Computed values

We ran DFT-PBEsol on monoclinic B4N2AsP (Pm, No. 6) and found that its longitudinal wave velocity of the polycrystalline aggregate is 10.44 km s⁻¹, its S-wave velocity of the polycrystalline material is 6.518 km s⁻¹ and its Θ_D (elastic) is 1029 K.
When tetragonal intermetallic ZrAuZn2 (P4/mmm, No. 123) is calculated with DFT (r2SCAN), the (ρλ)_ab is 7.174 10⁻¹⁶ Ω m² and the c-axis resistivity scaling figure of merit (ρ_0λ) is 15.19 10⁻¹⁶ Ω m².
When Sc2InN3 (I4/mmm) (at 5 GPa) is calculated with DFT (r2SCAN), the volume is 12 Å³/atom.
When CoNi2 (Fmmm) is calculated with DFT (r2SCAN), the density of states N(E) averaged over approximately E_F ± 0.4 eV is 0.910 states/eV per atom, the spin polarization P close to the Fermi level is -70.26 % and the maximum local spin moment is 1.983 Bohr magnetons.
When tetragonal intermetallic TaMo8 (I4/mmm, No. 139) (under 3 GPa) is calculated with DFT-PBEsol, the lowest optical phonon frequency at Γ (imaginary shown as negative) is 129.5 cm⁻¹.
When cubic intermetallic TiV4W (F-43m, No. 216) (+2% biaxial (001) strain at constant perpendicular cell length) is calculated with HSEsol, the theoretical energy band gap is 0.0 eV.
We ran hybrid DFT (HSE06) on trigonal RbNaPtC2 (rubidium sodium platinum carbide) (P3m1, No. 156) and found that its volume is 24 Å³/atom.
We ran rVV10 on triclinic CuSeO3 (copper(II) selenite) (P-1, No. 2) (under 2 GPa) (remark: not the ground state) and found that its theoretical energy band gap is 0.2 eV. In experiments on CuSeO3 (phase not stated) at ambient pressure, the band gap is 3.9 eV.
We ran SevenNet-0+D3(BJ) (machine-learned potential) on monoclinic ZnHOF (Cm, No. 8) and found that its volume is 10 Å³/atom. When ZnHOF (Pnma) is measured, the volume is 9.38 Å³/atom (diffraction).
When tetragonal La2IrCuC (lanthanum iridium copper carbide) (P4/mmm, No. 123) is calculated with SevenNet-0 (machine-learned potential) (remark: without LO-TO splitting), the highest-frequency Γ mode without LO–TO splitting is 607 cm⁻¹.
We ran GFN1-xTB (tight binding) on rhombohedral graphite (C) (R-3m) and found that its lowest optical phonon frequency at Γ (imaginary shown as negative) is 763.8 cm⁻¹.
We ran DFT (r2SCAN) on hexagonal AlB2 (aluminum diboride) (P6/mmm, No. 191) and found that its bulk modulus B_0 is 194 GPa. When it is measured, the bulk modulus is 170 GPa.
We ran HSE12 on tetragonal intermetallic Cs2SrCdBi2 (P-4m2, No. 115) (remark: without LO-TO splitting) and found that its highest-frequency Γ mode without LO–TO splitting is 140 cm⁻¹.
When rhombohedral V2WB6 (vanadium tungsten boride) (R-3m, No. 166) is calculated with DFT (r2SCAN), the crystal density is 7.975 g/cc, the mean NN distance is 1.928 Å, the a is 5.225 Å, the lattice parameter c is 9.261 Å and the average of the 12 shortest interatomic distances from the V site is 2.325 Å.
When tetragonal Ba3Cr2S6 (barium chromium sulfide) (I4/mmm, No. 139) is calculated with DFT (r2SCAN), the volume is 25 Å³/atom.
We ran optB88-vdW on monoclinic HfZrS4 (hafnium zirconium sulfide) (P2/m, No. 10) (-3% axial strain in the [010] direction) and found that its theoretical minimum direct band gap is 0.800 eV.
We ran mBJ on triclinic Zn2Cu4Si2Se5S3 (P1, No. 1) and found that its theoretical energy band gap is 1.6 eV.
When monoclinic AuGeAs2 (C2/m, No. 12) (+3% biaxial (100) strain at constant perpendicular cell length) is calculated with DFT (LDA), the density of states N(E) averaged over approximately E_F ± 0.2 eV is 0.327 states/eV per atom and the ⟨v_F⟩ is 8.723 10⁵ m/s.
We ran DFT-PBEsol on ReRh2 (Cmcm) (+2% biaxial strain in the (010) plane) and found that its volume is 14 Å³/atom.
When orthorhombic CaO2 (calcium peroxide) (Immm, No. 71) is calculated with DFT (LDA), the lowest optical phonon frequency at Γ (imaginary shown as negative) is 238.4 cm⁻¹, the mean high-frequency relative permittivity is 3.357 and the orientationally averaged refractive index in the long-wavelength limit is 1.832. Experiment gives CaO2 (tetragonal, I4/mmm) a refractive index of 1.895 (at 589 nm).
When CaMg3AsSe2Cl (Immm) is calculated with MVS, the theoretical energy band gap is 1.9 eV.
We ran r2SCAN+D3(BJ)-ATM on Zn2VO4 (Fd-3m) and found that its volume is 10 Å³/atom.
When CuBi2F8 (C2/m) is calculated with B1WC, the maximum local spin moment is 0.812 Bohr magnetons.
When rutile GeO2 (P42/mnm) is calculated with r2SCAN+D3(BJ)-ATM, the volume is 9 Å³/atom. In the lab, it shows a volume of 9.21 Å³/atom (diffraction).